First-principles data

We ran r²SCAN+rVV10 on Bi1 C2 Pb3 Y8 [Amm2] (-0.8% biaxial strain in the (001) plane) and found that its calculated bandgap energy is 0.00 eV.

When Al1 Fe3 U2 [P63/mmc] is calculated with SevenNet-0 (machine-learned potential) (remark: doubtful: it relaxed to a cell whose proportions differ from the given one's by over 8%), the VRH shear modulus G is 19.21 GPa, the VRH Young's modulus is 53.81 GPa, the c11 is 98.68 GPa, the c12 is 56.44 GPa, the c13 is 139.6 GPa and the c33 is 329.8 GPa.

We ran DFT (r2SCAN) on Ba2 Mn1 O6 U1 [Fm-3m] (remark: doubtful: the cell is unstable against strain in DFT) and found that its longitudinal wave velocity of the polycrystalline aggregate is 5.111 km s⁻¹, its vt (polycrystal) is 2.758 km s⁻¹ and its Debye temperature from elastic constants is 370.8 K.

We ran DFT-LDA on As1 Br1 Cl2 Mn3 [Pm] (-1.5% biaxial strain in the (010) plane, other dimensions held) and found that its magnetic moment per atom is 2.05 Bohr magnetons per atom.

When Au2 F8 Sn1 [P-1] is calculated with r²SCAN+D3(BJ) (remark: doubtful), the reciprocal of the direction-averaged inverse hole effective mass is 5.688 m0.

When C3 Hf1 Ti1 W2 [Cm] is calculated with PET-OMat-S (machine-learned potential), the volume per atom is 12.1 Å3/atom.

We ran HLE16 on Br1 I6 Rb1 [R-3m] (remark: doubtful) and found that its optical transition energy (median) is 2.665 eV.

We ran TM on Mn1 O4 Rb3 [I-42m] (remark: doubtful: it includes the strain energy of another functional's geometry) and found that its enthalpy of formation is -1.69 eV atom⁻¹.

We ran DFT (PBEsol) on N1 O2 Sc1 Si1 [Imma] and found that its volume per atom is 8.8 Å3/atom.

We ran PET-OMat-S (machine-learned potential) on Al5 Ni2 Pt1 [I4/mmm] and found that its VRH shear modulus G is 51.42 GPa, its VRH Young's modulus is 137.7 GPa, its c11 is 226.4 GPa, its c12 is 85.94 GPa, its c13 is 117.0 GPa and its c33 is 190.3 GPa.

We ran LAK on Ag2 La1 O2 Sb1 Se2 [P4mm] and found that its volume per atom is 20.4 Å3/atom.

When Au5 Ru4 [I4/mmm] is calculated with r²SCAN+rVV10, the density of states within about 0.2 eV of the Fermi energy is 1.010 states/eV per atom.

We ran DFT (PBEsol) on As1 Ta1 [P63/mmc] and found that its density of states within about 0.2 eV of the Fermi energy is 0.527 states/eV per atom and its mean magnitude of the group velocity on the Fermi surface is 4.872 10⁵ m/s.

When Cr1 N4 W1 Zr2 [C2/m] is calculated with SevenNet-l3i5 (machine-learned potential), the enthalpy of formation is -0.85 eV atom⁻¹.

When SbGaO2Se [P4mm] (+0.75% biaxial strain in the (001) plane) is calculated with DFT (r2SCAN), the volume per atom is 16.7 Å3/atom.

We ran MACE-MPA-0 (machine-learned potential) on Ca3 Pb1 Se4 [P4/mmm] and found that its VRH shear modulus G is 28.64 GPa, its VRH Young's modulus is 71.67 GPa, its c11 is 86.36 GPa, its c12 is 38.65 GPa, its c13 is 21.13 GPa and its c33 is 97.32 GPa.

When Ni6 Rh3 Ta1 V2 [C2/m] is calculated with DFT (r2SCAN), the shortest Ta nearest-neighbour distance is 2.557 Å and the maximum first-shell bond length around tantalum is 2.617 Å.

When unstrained S1 Zn1 (zinc blende, F-43m) is measured, the band gap is 3.68 eV (direct, bulk). When S1 Zn1 [P3m1] (-2.4% biaxial strain in the (11-20) plane) is calculated with SCAN0, the calculated smallest direct gap is 4.403 eV.

When NbSn3SSe7 [P3m1] is calculated with PBEsol+DMFT, the largest paramagnetic-state d-shell local moment at long times is 0.283 μ_B, the maximum instantaneous local moment of a d shell is 1.724 μ_B and the quasiparticle mass enhancement factor m*/mb is 1.212.

Experimentally, unstrained Fe0.25Co0.25Ni0.25Pt0.25 (alloy, Fm-3m) has a saturation moment per atom of 1.464 μB (magnetization isotherm at 50 K). When Co1 Fe1 Ni1 Pt1 [P2/m] (+2% biaxial strain in the (100) plane) is calculated with DFT (PBEsol), the magnetic moment per atom is 1.37 Bohr magnetons per atom.

When wurtzite AlN [P63mc] is calculated with DFT (r2SCAN), the CBM effective mass is 0.31 m0.

We ran r²SCAN+D3(BJ) on C3H9ClSi [P21/m] (+3% biaxial strain in the (100) plane) and found that its strain energy per atom is 0.832 meV per atom and its mean in-plane normal stress in the tension-positive convention is 0.365 GPa.

When As1 Cd2 Sb3 Sn2 [C2] (-2.25% biaxial strain in the (100) plane) is calculated with DFT (PBEsol), the strain energy per atom is 5.881 meV per atom and the mean in-plane normal stress in the tension-positive convention is -1.287 GPa.

We ran DFT (r2SCAN) on Mn2Nb5 [I4/mmm] (on the lattice of Ta2Nb5) and found that its mean nearest-neighbour distance is 2.840 Å and its average of the 8 shortest interatomic distances from the Mn site is 2.833 Å.

When As3 Cd2 P1 Si2 [Cm] (P1 order with 50% unlike pairs) is calculated with hybrid DFT (HSE06) (remark: doubtful: it includes the strain energy of another functional's geometry), the enthalpy of formation is -0.11 eV atom⁻¹.

We ran DFT (PBEsol) on Hf2 Mo1 Si2 [C2/m] and found that its density of states within about 0.2 eV of the Fermi energy is 0.511 states/eV per atom.

We ran hybrid DFT (HSE06) on chalcopyrite-type ZnGeP2 (-1.5% biaxial strain in the (110) plane) and found that its CBM effective mass is 0.36 m0.

We ran HSE06+D3(BJ) on C1 I2 La2 [P-3m1] and found that its CBM effective mass is 0.48 m0.

We ran DFT (PBEsol) on Co2 Ga1 Ti1 [Fm-3m] and found that its Debye temperature from elastic constants is 484.5 K.

We ran DFT (r2SCAN) on Bi1 In1 Zr4 [Cmmm] (+3% biaxial strain in the (100) plane) and found that its calculated bandgap energy is 0.00 eV.

We ran SevenNet-l3i5 (machine-learned potential) on Nb6 Pb1 S16 [Amm2] and found that its lowest optical-branch frequency at the BZ center (negative for an imaginary mode) is -91.26 cm-1.

When Ag4 Mg5 Tl1 [P4/mmm] is calculated with DFT (PBEsol), the density of states within about 0.2 eV of the Fermi energy is 0.286 states/eV per atom.